DFT results

Within r²SCAN, Ruddlesden-Popper Ba2SnO4 (001) in I4/mmm is found to have a surface energy per unit area of 0.55 J m⁻².
Gd3 Rh2 Tl3 (20-21) in P-62m was studied in r²SCAN, where its surface energy per unit area equals 0.96 J m⁻².
Within r²SCAN, In9 La11 Ni4 in Cmmm is found to have a net spin moment of 0.00 μB per atom.
As2 Ba1 Pd1 in Cmcm was studied in r²SCAN, where its bulk modulus B0 equals 71 GPa.
O4 P1 Sb1 in P21/m was studied in r2SCAN+rVV10, harmonic, where its lowest optical phonon frequency ω_opt(Γ) in r2SCAN (< 0 if imaginary) equals 60 cm⁻¹, its ω_max(Γ) (r2SCAN, no LO-TO splitting) equals 1106 cm⁻¹, its DFT (r2SCAN) frequency of the lowest-lying period-doubling lattice mode (imaginary taken as negative) equals -43 cm⁻¹, its frequency of the leading phonon instability in r²SCAN (negative, 0 if no mode is unstable) equals -43 cm⁻¹ and its highest r2SCAN phonon frequency equals 1193 cm⁻¹. In experiments on it, the highest zone-centre phonon is 1053 cm⁻¹ (monoclinic layered, powder, 300 K, Raman scattering).
Within r²SCAN, β-BaZn2As2 in I4/mmm is found to have a Wulff shape elongation of 1, a Wulff shape flatness of 1.301, a mean surface energy of the equilibrium morphology of 0.48 J m⁻², a 5 nm particle formation energy of -0.717 eV/atom and a sphericity of the Wulff shape of 0.87.
Within r2SCAN+rVV10, Sb1 Tc2 Ti1 (210) in Fm-3m is found to have a surface energy per unit area of 2.59 J m⁻².
Ir2 Zr1 in Fd-3m was studied in r2SCAN, harmonic, where its lowest optical phonon frequency ω_opt(Γ) in r2SCAN (< 0 if imaginary) equals -86 cm⁻¹, its ω_max(Γ) (r2SCAN, no LO-TO splitting) equals 250 cm⁻¹, its DFT (r2SCAN) frequency of the lowest-lying period-doubling lattice mode (imaginary taken as negative) equals -81 cm⁻¹, its frequency of the leading phonon instability in r²SCAN (negative, 0 if no mode is unstable) equals -86 cm⁻¹ and its highest r2SCAN phonon frequency equals 250 cm⁻¹.
Within HSE, Pd2S3 in Pmmn is found to have a calculated smallest direct band-gap energy Eg,dir of 1.17 eV.
Within r²SCAN, skutterudite CoAs3 is found to have a shear modulus of 97 GPa and an elastic modulus of 231 GPa.
Within the study of adsorption in HSE06 (starting from r2SCAN's structures), chalcopyrite AgGaS2 (110) is found to have a CO adsorption energy (HSE06) of -0.19 eV.
Ti3V2Mn3 in Immm was studied in r²SCAN, where its net spin moment equals 0.00 μB per atom.
Within r2SCANh, ordered CdTe0.2Se0.8 in P3m1 is found to have a calculated smallest direct band-gap energy Eg,dir of 0.96 eV, a calculated density of 5.58 g/cm^3 and a formation energy with respect to competing phases of 13 meV per atom. In the lab, CdTe0.2Se0.8 (alloy, P63mc) shows a band gap of 1.56 eV (film, optical absorption).
The (01-15) surface of Sc2MnFe3 in R-3m was studied in r²SCAN, where its surface energy per unit area equals 1.92 J m⁻².
Within HSE06+D3, Br1 O1 Sb1 in P4/nmm is found to have a calculated energy gap of 2.23 eV.
Within r2SCAN+rVV10, triclinic CuV2O6 (01-1) is found to have a VBM depth below vacuum of 8.05 eV.